{"formula": "Sr₂SnPbO₆", "sg": "Cm", "xc": "HSE06 hybrid DFT", "highest Gamma-point phonon wavenumber of the calculated cell [cm⁻¹]": 673.8, "SrSnO₃–SrPbO₃ mixing energy (C2/m endmembers as reference) [meV atom⁻¹]": 2.612}
{"formula": "CsRb2Na3As2", "sg": "R-3m", "xc": "r2SCAN meta-GGA", "highest Gamma-point phonon wavenumber of the calculated cell [cm⁻¹]": 275.9}
{"formula": "MgZn2Be3As3H3", "sg": "R3", "xc": "PET-OMat-S (machine-learned potential)", "highest Gamma-point phonon wavenumber of the calculated cell [cm⁻¹]": 1555}
{"formula": "MnNi₂SnN", "sg": "P4/mmm", "xc": "SevenNet-l3i5 (machine-learned potential)", "highest Gamma-point phonon wavenumber of the calculated cell [cm⁻¹]": 353.7}
{"formula": "In₂Ga₂Al₂Sb₅As", "sg": "P1", "xc": "HSE06 hybrid DFT", "highest Gamma-point phonon wavenumber of the calculated cell [cm⁻¹]": 328.0, "InGaAlAs₃–InGaAlSb₃ mixing energy (Cc endmembers as reference) [meV atom⁻¹]": 8.331}
{"formula": "RuAlCl₆", "sg": "R3̄m", "case": "uniaxial strain ∥ [0001]: -1%", "xc": "r²SCAN+rVV10", "remark": "not the ground state; doubtful: the run may have ended in a false, metastable or unconverged electronic or spin state", "highest Gamma-point phonon wavenumber of the calculated cell [cm⁻¹]": 426.4}
{"formula": "FeO (iron monoxide)", "sg": "Cmcm", "xc": "SevenNet-l3i5 (machine-learned potential)", "remark": "doubtful: it relaxed to a cell whose proportions differ from the given one's by over 8%", "highest Gamma-point phonon wavenumber of the calculated cell [cm⁻¹]": 522.9}
{"formula": "NaLiClBr", "sg": "Pmm2", "xc": "r2SCAN meta-GGA", "highest Gamma-point phonon wavenumber of the calculated cell [cm⁻¹]": 324.9, "Li₂ClBr–Na₂ClBr mixing energy (P4̄m2 endmembers as reference) [meV atom⁻¹]": 10.69}
{"formula": "Cu2CdSiSTe2Se", "sg": "Cm", "xc": "r2SCAN meta-GGA", "highest Gamma-point phonon wavenumber of the calculated cell [cm⁻¹]": 434.6, "Cu₂CdSiSTe₃–Cu₂CdSiSSe₃ mixing energy (Cm endmembers as reference) [meV atom⁻¹]": 16.98}
{"formula": "CaI₂ (calcium diiodide)", "sg": "P6̄2m", "xc": "DFT (PBEsol)", "highest Gamma-point phonon wavenumber of the calculated cell [cm⁻¹]": 151.7}
{"formula": "CaZnOS (calcium zinc oxysulfide)", "sg": "P3m1", "xc": "HSE06 hybrid DFT", "highest Gamma-point phonon wavenumber of the calculated cell [cm⁻¹]": 536.6}
{"formula": "cubic perovskite barium zirconium oxide", "xc": "vdW-DF3-opt1", "highest Gamma-point phonon wavenumber of the calculated cell [cm⁻¹]": 803.0}
{"formula": "chalcopyrite CuGaTe2", "sg": "I-42d", "xc": "DFT (PBEsol)", "highest Gamma-point phonon wavenumber of the calculated cell [cm⁻¹]": 204.8}
{"formula": "Cs₂ThBr₆", "sg": "P3̄m1", "xc": "r²SCAN+D4", "highest Gamma-point phonon wavenumber of the calculated cell [cm⁻¹]": 189.1}
{"formula": "Rh₄As₄Se₃S", "sg": "R3", "xc": "HSE06 hybrid DFT", "highest Gamma-point phonon wavenumber of the calculated cell [cm⁻¹]": 366.3, "RhAsS–RhAsSe mixing energy (P213 endmembers as reference) [meV atom⁻¹]": 9.231}
{"formula": "BaSrCu₃O₅", "sg": "Amm2", "xc": "SevenNet-0 (machine-learned potential)", "highest Gamma-point phonon wavenumber of the calculated cell [cm⁻¹]": 542.5, "Sr₂Cu₃O₅–Ba₂Cu₃O₅ mixing energy (Cmmm endmembers as reference) [meV atom⁻¹]": 13.19}
{"formula": "Ga₃AlP₃N", "sg": "Pmm2", "xc": "MACE-MPA-0 (machine-learned potential)", "highest Gamma-point phonon wavenumber of the calculated cell [cm⁻¹]": 477.5}
{"formula": "Mg3MnO4", "sg": "Pm-3m", "xc": "r2SCAN meta-GGA", "highest Gamma-point phonon wavenumber of the calculated cell [cm⁻¹]": 602.0, "max. atomic spin moment ms [μB]": 4.255}
{"formula": "In₃GaSb₂As₂", "sg": "Cm", "xc": "r2SCAN meta-GGA", "highest Gamma-point phonon wavenumber of the calculated cell [cm⁻¹]": 238.1}
{"formula": "Cd3HgS4", "sg": "P-43m", "xc": "r2SCAN meta-GGA", "highest Gamma-point phonon wavenumber of the calculated cell [cm⁻¹]": 286.0, "CdS–HgS mixing energy (F4̄3m endmembers as reference) [meV atom⁻¹]": 2.123}
{"formula": "Ag3VTe4", "sg": "P-43m", "xc": "DFT-LDA", "highest Gamma-point phonon wavenumber of the calculated cell [cm⁻¹]": 259.3, "Poisson's ratio (Hill)": 0.326, "polycrystalline longitudinal elastic wave velocity vl [km/s]": 2.471, "polycrystalline transverse sound velocity [km/s]": 1.257, "Debye temperature from elastic constants [K]": 136.5}
{"formula": "Al₂PN", "sg": "P4/mmm", "xc": "PET-OMAD-S (machine-learned potential)", "highest Gamma-point phonon wavenumber of the calculated cell [cm⁻¹]": 548.6}
{"formula": "RbFeS₂", "sg": "C2/c", "xc": "DFT (PBEsol)", "highest Gamma-point phonon wavenumber of the calculated cell [cm⁻¹]": 404.3, "max. atomic spin moment ms [μB]": 2.495, "experiment": "ordered moment 1.83 μB (for Fe, ordered moment quoted from Bronger and co-workers)"}
{"formula": "LaSeF (lanthanum fluoroselenide)", "sg": "Cmcm", "xc": "r2SCAN meta-GGA", "highest Gamma-point phonon wavenumber of the calculated cell [cm⁻¹]": 381.0}